[r2SCAN] hexagonal CoFe(11-20) surface [#187], 7.5 Å slab (remark: doubtful): spin polarisation near the Fermi level = -43.22 %
[r2SCAN] orthorhombic Ti3CN2 [#65]: E_form = -1.70 eV per atom
[HSE06] rock-salt CaTe [Fm-3m], (110) surface, 6.7 Å film: theoretical Eg (direct) = 1.677 eV
[r2SCAN+rVV10+SOC] trigonal Ta2NbC3 [#164]: electronic density of states near the Fermi level (within about 0.4 eV) = 0.307 states/eV per atom
[HSE06] tetragonal ordered Zr0.5Ti0.5O2(100) surface [#119], 3.9 Å slab: theoretical band-gap energy = 5.35 eV; vs measured: bulk Zr0.5Ti0.5O2 (alloy, Pbcn): band gap 3.65 eV (diffuse reflectance at room temperature)
[PBE] chalcopyrite zinc tin phosphide(110) surface, 3.9 Å slab (remark: doubtful: it includes the strain energy of another functional's geometry): E_surf = 0.63 J/m2
[PBE0] α-PbO2-type titanium dioxide(100) surface, 11.3 Å slab: theoretical band-gap energy = 4.84 eV; vs measured: TiO2 (Pbcn): band gap 3.18 eV (powder, nanostructure, valence-loss EELS and UV-VIS diffuse reflectance)
[PBEsol] trigonal Ga2AlPAs2(11-20) surface [#156], 5.9 Å slab: CBM depth below vacuum = 5.01 eV
[r2SCAN+D3(BJ)] NbSeSBr2 [C2/m], sheet, 1 layer: ionization energy = 5.80 eV
[PBE] SnGe4Si [P3m1], (11-20) surface, 4.1 Å film, hydrogen-capped: theoretical Eg (direct) = 2.005 eV
[PBE] cubic WAl12(001) surface [#204], 11.4 Å slab: workfunction = 4.05 eV
[r2SCAN+D3(BJ)] Al3BN4 [Cmc21], neutral Cu interstitial, 32-atom cell: theoretical widest gap in the density of states around EF = 2.309 eV, theoretical energy of the lowest unoccupied state relative to the highest occupied state = 0.397 eV
[PBEsol] theta-alumina(100) surface [#12], 11.5 Å slab: CBM depth below vacuum = 2.58 eV; vs measured: Al2O3 (amorphous): electron affinity 3 eV
[PBEsol] orthorhombic ordered TiTa0.5Nb0.5O4 [#21] (remark: doubtful): electronic density of states near the Fermi level (within about 0.4 eV) = 0.522 states/eV per atom, spin polarisation near the Fermi level = 59.78 %
[LAK] monoclinic ordered Ga0.6Al0.4P0.6As0.4 [#8], tin replacing aluminum (next to 1 As and 3 P), substitution level 1/6 (remark: doubtful: it includes the strain energy of another functional's geometry): substitution energy E_sub = 2.63 eV
[PET-OMAD-S (machine-learned potential)] TaMoN2 [P-3m1]: elastic stiffness coefficient c44 = 261.8 GPa
[PW91] wurtzite beryllium oxide(11-20) surface, 5.4 Å slab: ionization energy = 7.37 eV
[LDA] trigonal AlBCO [#156], freestanding sheet, 1-layer slab (remark: doubtful: it includes the strain energy of another functional's geometry): E_form = -1.23 eV per atom
[LDA] tetradymite-type Sb2SeTe2 [#166]: atomic volume = 28.9 Å³/atom; vs measured: volume 30.32 Å³/atom (302 K, diffraction)
[PBE] orthorhombic Li2AgCl3 [#71], neutral interstitial chlorine, supercell size: 30 atoms: theoretical widest gap in the density of states around EF = 2.864 eV, theoretical energy of the lowest unoccupied state relative to the highest occupied state = 0.087 eV
[r2SCAN+D3(BJ)] monoclinic ordered W0.5Mo0.5S0.5Se1.5 [#8]: harmonic average of the effective mass of holes over crystal directions = 0.875 m0
[LDA] PbSi5 [P3m1], (11-20) surface, 6.0 Å film: electronic density of states near the Fermi level (within about 0.2 eV) = 0.391 states/eV per atom
[PBE0@PBE] LiAgCl2 [R-3m], (11-20) surface, 3.7 Å film: theoretical band-gap energy = 6.13 eV
[HSE06] AgBiS2 [R-3m], (11-20) surface, 6.2 Å film: CBM depth below vacuum = 4.26 eV
[SevenNet-0 (machine-learned potential)] tetragonal K3Ta2NbO9 [#123], neutral niobium-on-tantalum antisite, 30-atom supercell, referenced to the pure elements: formation enthalpy = 1.15 eV
[HSE06@PBE] tetragonal ordered Al0.5Ga0.5As(100) surface [#115], 14.3 Å slab: theoretical band-gap energy = 1.51 eV
[PBE] trigonal InAuCuSb(11-20) surface [#156], 8.6 Å slab: workfunction = 4.47 eV
[PET-OMat-S+D3(BJ) (machine-learned potential)] monoclinic HfSSe [#12], freestanding sheet, 1-layer slab: E_form = -1.42 eV per atom
[PBE] orthorhombic Fe3CoPtNi(010) surface [#38], 3.7 Å slab: mean NN distance = 2.459 angstrom, distance between the top and bottom atomic planes of the slab = 2.286 angstrom, shortest nearest-neighbor distance = 2.410 angstrom
[MACE-MPA-0 (machine-learned potential)] orthorhombic ordered NiGe0.5Si0.5 [#26]: min. optical phonon freq. at Γ (imag. as negative) = 121.4 cm^-1
[PET-OMAD-S+D3(BJ) (machine-learned potential)] cubic ordered Cd0.25Hg0.75Se [#215]: Hill-averaged shear modulus GH = 12.82 GPa, polycrystalline Young's modulus (Hill) = 35.71 GPa, elastic stiffness coefficient c11 = 64.17 GPa, elastic stiffness coefficient c12 = 51.43 GPa, elastic stiffness coefficient c44 = 20.41 GPa, isotropic Poisson ratio (VRH) = 0.393
[PET-OMat-S (machine-learned potential)] rhombohedral GaAlO3 [#161], titanium replacing gallium, substitution level 1/8: substitution energy E_sub = -2.35 eV